Crystal	Space group	Method	Remark	Formation enthalpy [eV atom⁻¹]	experimental value
Pt5Ag3	R-3m, rhombohedral	r²SCAN+D3(BJ)	-	0.0	-
TaVGe	P4/nmm, tetragonal	PET-OMAD-S (machine-learned potential)	-	-0.4	-
LuTaN2	P63/mmc	hybrid DFT (HSE06)	-	-1.6	-
RhNiAg4	Pmmm, orthorhombic	N12	-	0.2	-
In2Ga2TeSe5	Cm, monoclinic	PBEsol+D3	doubtful: it includes the strain energy of another functional's geometry	-0.5	-
CsIrTe2	P-3m1, trigonal	DFT (PBEsol)	-	-0.5	-
YAgGe2S4	P2/m, monoclinic	TM	-	-0.8	-
ZnCd3S2Se2	Cm	hybrid DFT (HSE06)	-	-0.8	-
Al2GeO5	Cmcm	DFT-LDA	doubtful: it includes the strain energy of another functional's geometry	-2.8	-
Cs2PoCl6	Fm-3m, cubic	DFT (PBEsol)	-	-1.5	-
Ti4MoCu3	P4mm, tetragonal	SevenNet-0 (machine-learned potential)	-	-0.1	-
Li3Rh6SiGe2	Immm, orthorhombic	TM	doubtful: the cell isn't fully relaxed	-0.7	-
CaZnAsI	R-3m, rhombohedral	PBEsol+D3(BJ)	-	-1.3	-
InAl3N3As	Pm, monoclinic	DFT (PBEsol)	-	-0.7	-
SrPdP	P63/mmc, hexagonal	PET-OMAD-S (machine-learned potential)	-	-1.0	-
La6P2SeS3	C2, monoclinic	r²SCAN+D4	-	-2.3	-
K2GaH5	P4/mmm	PBEsol+D3(BJ)	-	-0.2	-
Mn4Pd3Fe	P4/mmm, tetragonal	DFT (r2SCAN)	-	-0.3	-
Ca2Cu2SiGe	P-6m2, hexagonal	hybrid DFT (HSE06)	doubtful: it relaxed to a cell whose proportions differ from the given one's by over 8%	-0.4	-
HfTe	P63mc	hybrid DFT (HSE06)	doubtful: it includes the strain energy of another functional's geometry	-0.3	-
SnGeO4	I41md, tetragonal	optB88-vdW	-	-1.8	-
CaH4S2Br2	C2/m, monoclinic	DFT (r2SCAN)	-	-0.9	-
W2CoIrNi2Si6	Fmm2, orthorhombic	PET-OMat-S (machine-learned potential)	-	-0.2	-
Rh3Pt3Au2Zn4	I4/mmm, tetragonal	BLYP	doubtful: it includes the strain energy of another functional's geometry	-0.2	-
Ag2O	P42/mnm, tetragonal	MACE-MPA-0 (machine-learned potential)	-	0.0	Ag2O (Pn-3m): formation enthalpy = -31 kJ/mol (298 K, Kubaschewski thermochemical tables)
ZrCuGe2	P4/nmm, tetragonal	OFR2	-	-0.5	-
CuSnSb2	Cmmm, orthorhombic	PET-MAD-S 1.6 (machine-learned potential)	-	0.2	-
PtAuZn	I4mm, tetragonal	DFT (r2SCAN)	-	-0.3	-
ZrSn2S3Se3	P3m1, trigonal	PET-OMAD-S+D3(BJ) (machine-learned potential)	-	-0.8	-
Na2HgSnCl6	R3, rhombohedral	vdW-DF2	-	-1.4	-
HfRhPdCu	Pmmm, orthorhombic	hybrid DFT (HSE06)	doubtful: it includes the strain energy of another functional's geometry	-0.8	-
In5As3Sb2	I-4m2, tetragonal	DFT (r2SCAN)	-	-0.3	-